* InCuGa2O4 (P-6m2), P substituting for O (next to 1 Cu and 3 Ga), 1 in 16: PBEsol lattice constant a 3.009 Å, c lattice constant 12.48 Å, avg. dopant–NN distance (4 neighbors) 2.210 Å, relative change in mean atomic volume 4.014 %
* tetragonal rubidium bromide (RbBr) (No. 123), selenium replacing bromine, under +1% of biaxial strain in the (001) plane, 6.25% Se: PBE0@PBE calculated largest gap near EF 3.115 eV, calculated HOMO-LUMO gap 2.325 eV, total spin moment per cell 1 μ_B, maximum site-projected spin moment 0.332 μ_B; vs measured: undoped RbBr (Fm-3m): band gap = 7.2 eV
* monoclinic HfSn4S10 (No. 12), freestanding sheet, 2 layers: HSE06 (remark: doubtful: the k-mesh, or the interpolation on it, may be too coarse) calculated minimum direct energy gap 2.213 eV
* monoclinic ordered Hf0.5Ti0.5O2 (No. 4): PBEsol cell volume per atom 10.5 A^3/atom
* TaWSi4 (C2/m), (100) surface, 16.0 Å film: PW91 density of states within about 0.2 eV of the Fermi energy 0.434 states/eV per atom
* orthorhombic TaWMo2P4 (No. 38), neutral molybdenum vacancy defect (site 1 of 2), 24-atom cell, from the pure elements: PBEsol defect formation energy 2.24 eV
* (110)-oriented cubic BeFeCoSi surface (No. 216), 7.5 Å film: PBE (remark: doubtful: it includes the strain energy of another functional's geometry) surface energy σ 2.80 J m-2
* RuB2 (Pmmn), (100) surface, 7.1 Å film: r2SCAN work function 4.87 eV
* GaAl4P5 (Imm2): r2SCAN (remark: doubtful) electron effective mass 0.33 m₀
* tetragonal Zr3GeO8 (No. 121), neutral oxygen vacancy defect (4-fold site), 24-atom cell, from the pure elements: PBEsol defect formation energy 4.04 eV
* (111)-oriented antifluorite magnesium germanide surface (No. 225), 18.4 Å film: HSE06+D3(BJ) calculated E_gap 0.77 eV; vs measured: bulk Mg2Ge (Fm-3m): band gap = 0.74 eV (extrapolated to 0 K)
* rhombohedral ordered AlP0.5As0.5 (No. 160): SevenNet-l3i5 (machine-learned potential) (remark: without LO-TO splitting) ω_max(Γ) 401 cm⁻¹
* tetragonal iron trigallide (FeGa3) (No. 136), neutral iron vacancy defect, 32-atom cell: PBE mean radial displacement of the defect's first coordination shell (positive outward) -0.048 Å, maximum change in position of a host atom 0.079 Å
* (101)-oriented tetragonal BaCo2As2 surface (No. 139), 3.7 Å film: PW91 work function 3.88 eV
* hexagonal silicon carbide (SiC) (No. 194): non-SCC DFTB (tight binding) cell volume per atom 11.5 A^3/atom; vs measured: SiC (R3m): volume = 10.33 Å³/atom (diffraction)
* monoclinic WMoN (No. 10): r2SCAN cell volume per atom 12.0 A^3/atom
* TiGeN2O (Cc): PBEsol heat of formation -1.19 eV atom⁻¹
* (001)-oriented rock-salt calcium selenide surface (No. 225), 5.9 Å film: GLLB-SC calculated minimum direct energy gap 4.793 eV; vs measured: bulk CaSe (Fm-3m): smallest direct gap = 4.9 eV (at an unstated temperature)
* (001)-oriented monoclinic ordered Ge0.5Si0.5O2 surface (No. 14), 4.7 Å film: SCAN E_vac − E_CBM 5.81 eV
* InGa2P2As (Imm2), (100) surface, 8.1 Å film: HSE06@PBE calculated minimum direct energy gap 2.022 eV
* tetragonal ordered Hf0.5Zr0.5GeO4 (No. 82), neutral zirconium-on-germanium antisite (site 2 of 2), 24-atom cell: PBEsol mean radial displacement of the defect's first coordination shell (positive outward) 0.186 Å, maximum change in position of a host atom 0.190 Å
* monoclinic ordered InSe0.75S0.25 (No. 8): MACE-MPA-0+D3(BJ) (machine-learned potential) heat of formation -0.53 eV atom⁻¹
* ZnPS3 (C2/m), sheet, 2 layers: PBE+D3(BJ) E_vac − E_CBM 3.82 eV
* LaScTa2O8 (Cm): r2SCAN (remark: doubtful: it includes the strain energy of another functional's geometry) mixing enthalpy with respect to Cmc21 LaTaO4 and Cmc21 ScTaO4 15.42 meV per atom